Simulation summary

Ruddlesden-Popper K3Zn2F7 / r²SCAN / unit cell dimension a 4.054 Å / length of lattice vector c 21.09 Å / ρ_calc 3.651 g/cc / mean nearest-neighbour distance 2.188 Å; vs observed: a = 4.06, c = 21.171 Å (diffraction)
orthorhombic Ti7 W5 (#65), (001) in-plane biaxial strain of -1.5% / r²SCAN / unit cell dimension a 6.340 Å / unit-cell parameter b 18.85 Å / length of lattice vector c 3.247 Å / ρ_calc 10.74 g/cc / mean nearest-neighbour distance 2.713 Å / shortest Ti–X distance (X in the first shell) 2.676 Å
rhombohedral Ni4 Pd1 Pt2 (#160), FM / PBEsol / unit cell dimension a 2.643 Å / length of lattice vector c 43.88 Å / ρ_calc 13.72 g/cc / mean nearest-neighbour distance 2.524 Å
pavonite (AgBi3S5), (100) in-plane biaxial strain of +3% / r²SCAN / unit cell dimension a 13.10 Å / unit-cell parameter b 4.158 Å / length of lattice vector c 17.10 Å / ρ_calc 6.423 g/cc / mean nearest-neighbour distance 2.648 Å / shortest S–X distance (X in the first shell) 2.549 Å; vs observed: AgBi3S5 (C2/m): a = 13.305, b = 4.042, c = 16.417 Å (X-ray diffraction, on the paper's own axes); unstrained AgBi3S5 (C2/m): density 6.8 g/cm³ (pycnometer)
HfZrTi2O8 (P422) / r²SCAN / unit cell dimension a 5.069 Å / length of lattice vector c 4.876 Å / ρ_calc 6.539 g/cc / mean nearest-neighbour distance 1.922 Å
AgGaO2 (Pna21) / r²SCAN / unit cell dimension a 5.526 Å / unit-cell parameter b 7.177 Å / length of lattice vector c 5.527 Å / ρ_calc 6.352 g/cc / mean nearest-neighbour distance 1.963 Å / shortest Ga–X distance (X in the first shell) 1.843 Å; vs observed: a = 5.562, b = 7.147, c = 5.469 Å (293 K, diffraction, on the paper's own axes)
cubic cesium silicofluoride (#225) / PBEsol / unit cell dimension a 8.826 Å / ρ_calc 3.941 g/cc / mean nearest-neighbour distance 2.034 Å; vs observed: a = 8.919 Å (298 K, powder X-ray diffractometer)
La3In2Ga (P-3m1), -0.8% biaxial strain in the (11-20) plane / r²SCAN / unit cell dimension a 5.478 Å / length of lattice vector c 6.716 Å / ρ_calc 6.768 g/cc / mean nearest-neighbour distance 3.314 Å / shortest In–X distance (X in the first shell) 3.325 Å / maximum first-shell bond length around indium 3.938 Å
TiRu3Al5 (Imm2), at 2.5 GPa / r²SCAN / unit cell dimension a 4.168 Å / unit-cell parameter b 12.16 Å / length of lattice vector c 5.833 Å / ρ_calc 5.459 g/cc / mean nearest-neighbour distance 2.496 Å / shortest Ti–X distance (X in the first shell) 2.472 Å
triclinic Bi2 C15 O15 W3 (#2) / r2SCAN+rVV10 / unit cell dimension a 6.790 Å / unit-cell parameter b 10.68 Å / length of lattice vector c 16.89 Å / ρ_calc 3.957 g/cc / mean nearest-neighbour distance 1.316 Å / shortest O–X distance (X in the first shell) 1.144 Å; vs observed: a = 6.927, b = 10.853, c = 17.25 Å (X-ray diffraction, on the paper's own axes)
C12H36Br2P4Tc (I-42m) / rVV10 / unit cell dimension a 9.389 Å / length of lattice vector c 11.95 Å / ρ_calc 1.772 g/cc / mean nearest-neighbour distance 1.231 Å / shortest H–X distance (X in the first shell) 1.094 Å / maximum first-shell bond length around hydrogen 1.099 Å; vs observed: a = 9.477, c = 12.123 Å (150 K, X-ray diffraction)
triclinic C11H15CuCl2N2O2 (#1) / r2SCAN+D3(BJ) / unit cell dimension a 5.784 Å / unit-cell parameter b 6.143 Å / length of lattice vector c 9.633 Å / ρ_calc 1.787 g/cc / mean nearest-neighbour distance 1.202 Å / maximum first-shell bond length around hydrogen 1.096 Å